{"formula": "intermetallic HfAg", "sg": "Pmma", "xc": "vdW-DF-cx", "volume [Å³ per atom]": 18.7}
{"formula": "Sc2Al2GeO8", "sg": "C2/m", "xc": "MACE-MPA-0+D3(BJ) (machine-learned potential)", "volume [Å³ per atom]": 10.5}
{"formula": "intermetallic Rh2PtIn", "sg": "P4/mmm", "xc": "r2SCAN", "volume [Å³ per atom]": 15.4}
{"formula": "tantalum hafnium carbide (TaHfC)", "sg": "P-1", "xc": "SevenNet-l3i5 (machine-learned potential)", "volume [Å³ per atom]": 15.2}
{"formula": "strontium lanthanum tantalum oxide (Sr2LaTaO6)", "sg": "R-3", "xc": "MS1", "volume [Å³ per atom]": 15.4}
{"formula": "iron palladium oxide (Fe3PdO)", "sg": "Pm-3m", "xc": "PBEsol", "volume [Å³ per atom]": 11.1}
{"formula": "potassium lead hafnium telluride (K2PbHfTe4)", "sg": "P2/m", "xc": "PBEsol", "volume [Å³ per atom]": 34.0}
{"formula": "WO3", "sg": "Pbcm", "case": "+1.5% uniaxial strain along [100]", "xc": "PET-OMat-S (machine-learned potential)", "remark": "doubtful", "volume [Å³ per atom]": 14.5, "observed": "unstrained WO3 (P21/c): volume = 13.22 Å³/atom (diffraction)"}
{"formula": "indium antimonide (In2Sb)", "sg": "P6_3/mmc", "xc": "r2SCAN", "volume [Å³ per atom]": 27.2}
{"formula": "Cu2PS4", "sg": "I-42m", "xc": "PET-OMat-S (machine-learned potential)", "volume [Å³ per atom]": 19.6}
{"formula": "Ca6Si2O", "sg": "Fm-3m", "xc": "HSE06", "volume [Å³ per atom]": 24.3}
{"formula": "intermetallic ReAlSn", "sg": "I4mm", "xc": "PBEsol", "volume [Å³ per atom]": 16.3}
{"formula": "cadmium aluminum fluoride (CdAlF6)", "sg": "R-3", "xc": "r2SCAN+SOC", "volume [Å³ per atom]": 12.5}
{"formula": "intermetallic SrPt3Ga2", "sg": "P6/mmm", "xc": "SCAN", "volume [Å³ per atom]": 17.8}
{"formula": "Cu3Sn2Pb", "sg": "R32", "xc": "N12", "volume [Å³ per atom]": 19.1}
{"formula": "ordered Sn0.5Si0.5O2", "sg": "Cmmm", "case": "P = 5 GPa", "xc": "PET-OMat-S+D3(BJ) (machine-learned potential)", "volume [Å³ per atom]": 9.8}